{"formula": "Cd2F6Mg", "sg": "No. 162", "xc": "DFT-r2SCAN", "formation energy from the elements [eV atom⁻¹]": -2.9}
{"formula": "AsBa2BiZn", "sg": "No. 36", "xc": "MACE-MPA-0 (machine-learned potential)", "formation energy from the elements [eV atom⁻¹]": -0.8}
{"formula": "AsBaSb", "sg": "No. 11", "case": "under uniaxial strain of -1% in the [001] direction", "xc": "DFT-r2SCAN", "theoretical E_g [eV]": 0.0}
{"formula": "Al2Ga3N4Sb", "sg": "No. 8", "xc": "DFT-PBEsol", "DOS within ~0.2 eV of E_F [states/eV per atom]": 0.175}
{"formula": "SSeSn2Te2", "sg": "No. 3", "xc": "DFT-r2SCAN", "median energy of optical transitions [eV]": 2.196}
{"formula": "LaOS", "sg": "No. 64", "xc": "TASK", "strong optical absorption onset E_onset at 10 μm⁻¹ [eV]": 4.306, "reflectance at 589 nm [%]": 14.74, "refractive index at a wavelength of 589 nm": 2.246, "extinction coefficient k at 589 nm": 0.000, "refractive index at a wavelength of 193 nm": 2.256, "extinction coefficient k at 193 nm": 0.766}
{"formula": "Hf3ScBi2As2", "sg": "P3m1", "xc": "DFT-r2SCAN", "volume [Å3/atom]": 23}
{"formula": "SnGeSeTe", "sg": "R3m", "xc": "MACE-MPA-0 (machine-learned potential)", "remark": "without LO-TO splitting", "ω_max(Γ) [cm⁻¹]": 168}
{"formula": "C10H14O4Pt", "sg": "P-1", "case": "at 4 GPa", "xc": "r²SCAN+D3(BJ)", "remark": "doubtful", "hole conductivity effective mass (directional harmonic mean) [m_e]": 1.472}
{"formula": "Mo2Pt2S5Te3", "sg": "No. 156", "xc": "optB88-vdW", "DOS within ~0.4 eV of E_F [states/eV per atom]": 0.459}
{"formula": "Bi4Hf5", "sg": "No. 87", "xc": "DFT-PBEsol", "DOS within ~0.2 eV of E_F [states/eV per atom]": 0.997, "single-crystal elastic constant C11 [GPa]": 76.40, "single-crystal elastic constant C12 [GPa]": 67.27, "single-crystal elastic constant C13 [GPa]": 48.31, "single-crystal elastic constant C33 [GPa]": 106.0, "single-crystal elastic constant C44 [GPa]": 38.13}
{"formula": "Y2SeO6", "sg": "I-42m", "xc": "revTPSS", "volume [Å3/atom]": 14}
{"formula": "Cd6SSe4Te", "sg": "No. 156", "xc": "DFT-HSE06", "DOS within ~0.4 eV of E_F [states/eV per atom]": 0.082}
{"formula": "layered CoLiO2", "sg": "No. 166", "xc": "PET-MAD-S 1.6+D3(BJ) (machine-learned potential)", "volume [Å3/atom]": 8, "experiment": "volume = 8.04 Å³/atom (298 K, diffraction)"}
{"formula": "Nb2O5", "sg": "No. 2", "xc": "rev-vdW-DF2", "hole conductivity effective mass (directional harmonic mean) [m_e]": 2.740}
{"formula": "GaGePSe", "sg": "No. 156", "xc": "PET-OMat-S+D3(BJ) (machine-learned potential)", "single-crystal elastic constant C44 [GPa]": 22.27, "Voigt-Reuss-Hill Poisson ratio ν_VRH": 0.183}